Calculated properties

crystal  space group  case  experiment  functional  remark  result
MgGeSbAs  P1, no. 1  -  -  r²SCAN  -  D$_{calc}$ 4.342 g/cc; mean nearest-neighbour (NN) spacing 2.537 Å; cell parameter a 7.492 Å; b-axis length 7.512 Å; lattice parameter c 8.465 Å
Pd$_{15}$Nb$_2$HfSi$_3$  Cmmm, no. 65  +1.6% strain along [010], no Poisson relaxation  -  GGA-PBEsol  -  D(E) averaged from about 0.4 eV below to about 0.4 eV above E$_F$ 0.630 states/eV per atom; E$_{strained}$ − E$_{unstrained}$ 3.464 meV/atom; uniaxial stress (tension positive) 4.526 GPa
NiAs-type niobium monosulfide  -  uniaxial [1$\bar{1}$00] strain of -1.5%  -  PET-MAD-S 1.6 (machine-learned potential)  -  E$_{strained}$ − E$_{unstrained}$ 1.667 meV/atom; uniaxial stress (tension positive) -2.231 GPa
hcp aluminum  P6$_3$/mmc, no. 194  -  -  r²SCAN  -  D(E) averaged from about 0.2 eV below to about 0.2 eV above E$_F$ 0.389 states/eV per atom; Fermi-surface average of v$_F$ 15.03 10⁵ m/s
ordered Ga$_{0.8}$Al$_{0.2}$P  I$\bar{4}$m2, no. 119  pressure: 1.5 GPa  -  GGA-PBEsol  -  volume 19.8 Å3/atom
W$_3$TiC$_2$N$_2$  P3m1, no. 156  -  -  r²SCAN  -  formation enthalpy -0.42 eV atom⁻¹
GaRh$_5$P  P4/mmm, no. 123  -  -  HSE06  -  single-crystal elastic constant C33 347.7 GPa; single-crystal elastic constant C44 104.7 GPa; Poisson's ratio ν$_H$ in the Hill approximation 0.326; longitudinal sound velocity v$_l$ (polycrystalline) 5.957 km s⁻¹; transverse acoustic velocity v$_T$ in polycrystalline form 3.026 km s⁻¹; Θ$_D$ (elastic) 421.5 K
SeS (selenium monosulfide)  P1, no. 1  pressure: 6 GPa  -  LDA  -  hole conductivity effective mass (directional harmonic mean) 0.270 m_e
C$_6$H$_6$BrN  P2$_1$/m, no. 11  pressure: 1.5 GPa  C6H6BrN (P21/m): a = 6.189, b = 6.614, c = 7.835 Å (single crystal, 120 K, single-crystal X-ray diffraction, on the paper's own axes)  r²SCAN+D3(BJ)  -  cell parameter a 5.948 Å; b-axis length 6.129 Å; lattice parameter c 7.614 Å; D$_{calc}$ 2.060 g/cc; mean nearest-neighbour (NN) spacing 1.199 Å; minimum first-shell distance around N 1.307 Å
ZrGe$_2$SiO$_8$  Cmmm, no. 65  -  -  GGA-PBEsol  -  formation enthalpy -2.34 eV atom⁻¹
L12 Rh$_3$V  -  -  -  RPA@PBEsol  doubtful: it includes the strain energy of another functional's geometry  formation enthalpy -0.41 eV atom⁻¹
Mg4PdHg2  R-3m  -  -  HSE06  -  formation enthalpy -0.40 eV atom⁻¹
ordered GeS$_{0.25}$Se$_{0.5}$Te$_{0.25}$  Pm, no. 6  -  -  rev-vdW-DF2  -  volume 24.3 Å3/atom
N (nitrogen)  P6$_3$/mmc, no. 194  biaxially strained by -2% in the (0001) plane  N2 (Pa-3): optical gap = 8.5 eV (film, 6 K, VUV absorption)  HSE06+D3  -  calculated direct band gap 9.267 eV
SnCdSeTe  -  two-dimensional structure  -  GGA-PBEsol  doubtful  electron affinity 4.54 eV
antiperovskite tetracobalt nitride  -  uniaxial [001] strain of +2%  Co4N (Pm-3m): ordered moment = 1.43 μB (film, for Co, 300 K, XMCD)  MS-PBEl  -  D(E) averaged from about 0.2 eV below to about 0.2 eV above E$_F$ 0.930 states/eV per atom; spin polarization near E$_F$ -75.75 %; max. atomic spin moment m$_s$ 2.042 Bohr magnetons